Calculated properties

formula & space group & case & functional & remark & result & experimental value \\
\hline
BaZr3O6 & P4/mmm & - & PBE+U & - & D(E) averaged from about 0.2 eV below to about 0.2 eV above EF 0.533 states/eV per atom & - \\
Y2AgGa & P4/mmm & - & PET-OMat-S (machine-learned potential) & - & formation enthalpy -0.48 eV atom⁻¹ & - \\
Al4As3P & P-43m & - & PET-OMat-S+D3(BJ) (machine-learned potential) & without LO-TO splitting & ω_max(Γ) 404 cm^-1 & - \\
Nb2CoCu & Pm & - & PET-OMat-S (machine-learned potential) & without LO-TO splitting & ω_max(Γ) 247 cm^-1 & - \\
CaZn5O6 & P-4m2 & - & rigid-ion Morse (force field) & - & lowest Γ-point phonon frequency excluding acoustic modes (imaginary reported as negative) 40.19 cm^-1 & - \\
SnSrHf2O6 & Amm2 & - & MACE-MPA-0 (machine-learned potential) & - & formation enthalpy -3.10 eV atom⁻¹ & - \\
BN & P-6m2 & - & DFT (LDA) & - & calculated direct gap Eg,dir 4.273 eV & BN (hexagonal (h-BN), P63/mmc): smallest direct gap = 6.4 eV (film, 300 K, photocurrent spectroscopy) \\
L12 FeNi3 & Pm-3m & - & DFT-r2SCAN & - & density of states at the Fermi level 0.625 states/eV per atom; spin polarisation near the Fermi level -58.55 %; maximum site-projected spin moment 3.187 Bohr magnetons & ordered moment = 3.1 μB (single crystal, for Fe, 300 K, atomically ordered, neutron scattering) \\
Ni3Zn3GaSb & Amm2 & under an applied pressure of 4 GPa & DFT (LDA) & - & atomic volume 12.8 A^3/atom & - \\
H4FeMnO4 & P2/m & - & optB86b-vdW & not the ground state & maximum site-projected spin moment 4.498 Bohr magnetons & - \\
Ge6SiC5 & Cm & under an applied pressure of 4 GPa & SevenNet-0 (machine-learned potential) & doubtful: it relaxed to a cell whose proportions differ from the given one's by over 8% & atomic volume 12.9 A^3/atom & - \\
vacancy-ordered double perovskite Cs2SnCl6 & - & - & PET-OMAD-S+D3(BJ) (machine-learned potential) & - & atomic volume 28.2 A^3/atom & volume = 30.78 Å³/atom (diffraction) \\
BiRuO3 & R3c & - & DFT (LDA) & - & D(E) averaged from about 0.2 eV below to about 0.2 eV above EF 0.697 states/eV per atom & - \\
GeSi4C5 & R3m & under an applied pressure of 3 GPa & DFT (LDA) & - & D(E) averaged from about 0.2 eV below to about 0.2 eV above EF 0.160 states/eV per atom & - \\
AuAg2In3 & Amm2 & - & SevenNet-0 (machine-learned potential) & without LO-TO splitting & ω_max(Γ) 148 cm^-1 & - \\
W2Mo2S3Te5 & Pm & -0.75% uniaxial strain along [100] & PET-MAD-S 1.6+D3(BJ) (machine-learned potential) & - & atomic volume 22.9 A^3/atom & - \\